[MACE-MPA-0 (machine-learned potential)] CaNaSb (P4/nmm): elastic stiffness coefficient c11 = 40.03 GPa, elastic stiffness coefficient c12 = 4.71 GPa, elastic stiffness coefficient c13 = 17.49 GPa, elastic stiffness coefficient c33 = 47.16 GPa, elastic stiffness coefficient c44 = -7.57 GPa
[PET-OMat-S (machine-learned potential)] gamma-CuBr (remark: without LO-TO splitting): highest-frequency Γ mode without LO–TO splitting = 123 1/cm [observed: highest zone-centre phonon 138 cm⁻¹ (single crystal, 80 K, Raman)]
[GGA-PBEsol] ScGeSe2I (I-4m2), ε_biax = -1.6% in the (001) plane: out-of-plane strain normal to (001) = 1.107 %
[MEAM (force field)] MnFe2Ni9 (P-3m1), -1.5% biaxial strain in the (0001) plane: strain-induced change in total energy = 5.926 meV atom⁻¹, mean in-plane normal stress in the tension-positive convention = -5.835 GPa
[PBE0] Bi3SbSe6 (R3m): calculated energy band gap = 0.84 eV
[SevenNet-0 (machine-learned potential)] ordered Mg0.625Zn0.375O (R3m), ε_biax = -0.5% in the (0001) plane: volume per atom = 9.8 Å³/atom
[PBE+D3(BJ)] ReSSe (R3m) (remark: without LO-TO splitting): highest-frequency Γ mode without LO–TO splitting = 365 1/cm
[r²SCAN] PdSb2 (Pa-3): frequency of the lowest Γ-point optical mode (negative values denote imaginary frequencies) = 66.73 1/cm
[GGA-PBE] W2TaN3 (P-62c), ε_biax = +2.4% in the (0001) plane: out-of-plane strain normal to (0001) = -1.327 %
[MACE-MPA-0 (machine-learned potential)] AgMo (P-6m2): volume per atom = 16.5 Å³/atom
[PBE0@PBE] ordered Ba0.5Sr0.5ZrO3 (P4/mmm): calculated minimum direct band gap = 6.102 eV
[r²SCAN] 4H-Ge (P63/mmc), ε_biax = -1.5% in the (10-10) plane: frequency of the lowest Γ-point optical mode (negative values denote imaginary frequencies) = 49.80 1/cm
[rSCAN] PtSi5C5Sn (P3m1) (remark: doubtful: it includes the strain energy of another functional's geometry): formation energy = -0.03 eV atom⁻¹
[WC] Ga2Nb (P6/mmm): density of states within about 0.2 eV of the Fermi energy = 0.510 states/eV per atom, average Fermi velocity = 4.533 10⁵ m/s
[HSEsol] thorianite (ThO2): calculated minimum direct band gap = 6.168 eV [observed: band gap 5.75 eV]
[r²SCAN] Hg4PbSeTe4 (R3m): volume per atom = 36.5 Å³/atom
[PBEsol+D3(BJ)] cubic AlN (F-43m), uniaxial ε_[111] = +1.5%, ε_⊥ = 0: strain-induced change in total energy = 3.138 meV atom⁻¹, uniaxial tensile stress (negative in compression) = 6.441 GPa
[revPBE] HfPbTe2Se2, sheet: density of states within about 0.2 eV of the Fermi energy = 0.429 states/eV per atom
[LDA] type-VIII clathrate Si: volume per atom = 21.9 Å³/atom [observed: Si (Fd-3m): volume 20.02 Å³/atom (300 K, diffraction)]
[GGA-PBE] Ca2OTe (R-3m): formation energy = -1.98 eV atom⁻¹
[GGA-PBE] Hf3TiSe8, sheet (remark: doubtful: the gap is so narrow that the bands may be inverted): conduction-band effective mass = 0.41 mₑ
[LDA] ordered Mg0.5Zn0.5S0.5Se0.5 (P3m1): orientationally averaged effective hole mass (harmonic average) = 0.384 mₑ
[PBEsol+D3(BJ)] ordered GaTe0.5Se0.25S0.25 (P3m1), ε_biax = -2.4% in the (0001) plane: volume per atom = 24.2 Å³/atom
[r²SCAN+rVV10] ordered W0.5Mo0.5Se2 (P-6m2), ε_biax = +4.5% in the (0001) plane: frequency of the lowest Γ-point optical mode (negative values denote imaginary frequencies) = 21.53 1/cm